First-principles data

When a titanium atom occupying a tantalum lattice site (TiTa) in Ta₂Sn in I4/mmm (1/18 substitution) is calculated with optB88-vdW, the density of states within about 0.4 eV of the Fermi level is 0.527 states/eV per atom.
We ran DFT-HSE06 on the (100) surface of GaAl2As3 in Pmn21 (6.0 Å film) and found that its calculated smallest direct gap is 1.294 eV.
When an arsenic atom occupying a germanium lattice site (AsGe) in CaGeO₃ perovskite in Pnma (1/8 substitution) is calculated with DFT (LDA) (remark: doubtful: it includes the strain energy of another functional's geometry), the substitution energy is 2.80 eV.
We ran rVV10 on Ge substituting for In (site 4 of 8) in In4TeSe2S in Pm (1 in 16) (remark: doubtful: the moment doesn't fit the electron count, so bands are partly filled on this k-mesh) and found that its net spin moment of the cell is 0.628 μB and its largest spin moment on one atom is 0.071 μB.
We ran r2SCAN+SOC on the (10-10) surface of MgPb2S3 in P-3m1 (13.8 Å film) (remark: doubtful: it includes the strain energy of another functional's geometry) and found that its surface energy is 0.41 J/m².
When FeIn2S4 in I-42m is calculated with PBE0-1/3 (remark: doubtful), the calculated widest gap near the Fermi level is 3.402 eV and the calculated gap between filled and empty levels is 3.402 eV. Experimentally, FeIn2S4 (alloy, Fd-3m) has a band gap of 1.46 eV (20 K, optical transmission).
We ran DFT-r2SCAN on SnGeC₃Si₇ in Cm and found that its density of states within about 0.4 eV of the Fermi level is 0.229 states/eV per atom.
When a phosphorus atom occupying a tellurium lattice site (PTe) (site 1 of 3) in Mg₂CdTe₃ in Cc (1/18 substitution) is calculated with MACE-MPA-0+D3(BJ) (machine-learned potential), the substitution energy is 0.73 eV.
We ran HISS on TiSn2Pt2Se10 in P3m1 and found that its calculated gap between filled and empty levels is 0.163 eV.
We ran DFT-r2SCAN on neutral antimony on the gallium site (SbGa) (next to 2 P and 2 Sb) in ordered In₀.₅Ga₀.₅P₀.₅Sb₀.₅ in Pmm2 (32-atom simulation cell) and found that its calculated widest gap near the Fermi level is 0.303 eV and its calculated gap between filled and empty levels is 0.303 eV.
We ran DFT-r2SCAN on a cadmium atom occupying a lanthanum lattice site (CdLa) in orthorhombic LaTiO₃ (dopant: Cd, 12.5%) and found that its density of states within about 0.4 eV of the Fermi level is 0.403 states/eV per atom.
When an iodine atom occupying a sulfur lattice site (IS) in Ag₄TeO₄S in P2₁3 (1/4 substitution) is calculated with r2SCAN+D3(BJ), the net spin moment of the cell is 0.997 μB and the largest spin moment on one atom is 0.184 μB.
We ran optB88-vdW on a L12-ordered CoPt₃(111) slab (6.6 Å thin film) and found that its work function is 5.45 eV.
When a neutral aluminum vacancy (VAl) in Ti₄AlGeC₂ in P-6m2 (32-atom simulation cell) is calculated with r2SCAN+rVV10, the density of states within about 0.4 eV of the Fermi level is 0.492 states/eV per atom.
We ran SevenNet-0 (machine-learned potential) on ScTiNi₄AlGa in Imm2 and found that its bulk modulus is 137 GPa.
We ran DFT-r2SCAN on a TaWSi₄(110) slab in P4/mmm (9.1 Å thin film) and found that its density of states within about 0.2 eV of the Fermi level is 0.570 states/eV per atom.
When the (010) surface of Y6As5Bi in C2/m (18.6 Å film) is calculated with DFT-HSE06, the density of states within about 0.2 eV of the Fermi level is 0.093 states/eV per atom.
When a SiC(010) slab in Amm2 (6.3 Å thin film) is calculated with PBEsol+D3, the work function is 4.39 eV. Measurements on SiC (phase not stated) find a work function of 3.5 eV (effective Richardson value, thermionic emission).
When a calcium atom occupying a scandium lattice site (CaSc) in Sc₂C in P-3m1 (1/18 substitution) is calculated with MACE-MPA-0 (machine-learned potential), the substitution energy is 1.18 eV.
We ran DFT-r2SCAN on Sr substituting for La (6-fold site) in La3Al2 in P4/mbm (1 in 18) and found that its density of states within about 0.4 eV of the Fermi level is 1.105 states/eV per atom.
We ran DFT-r2SCAN on neutral calcium on the platinum site (CaPt) in CaMg₂Pt in Pnma (32-atom simulation cell) and found that its density of states within about 0.4 eV of the Fermi level is 0.483 states/eV per atom.
We ran DFT-r2SCAN on LaZnAl in C2/m and found that its lattice constant a is 10.75 Å, its lattice constant b is 4.663 Å, its lattice constant c is 7.693 Å, its density is 5.546 g/cm³, its mean distance to the nearest neighbour is 2.824 Å and its mean distance from Al to its 4 nearest neighbours is 2.735 Å.
When La₂O₃ in Pnma is calculated with DFT-HSE06, the volume is 15.8 Å³ per atom. Experimentally, La2O3 (Ia-3) has a volume of 18.62 Å³/atom (diffraction).
When a neutral H interstitial in NbMoCr2C2 in P4mm (24-atom cell) is calculated with r2SCAN+rVV10, the density of states within about 0.4 eV of the Fermi level is 0.612 states/eV per atom.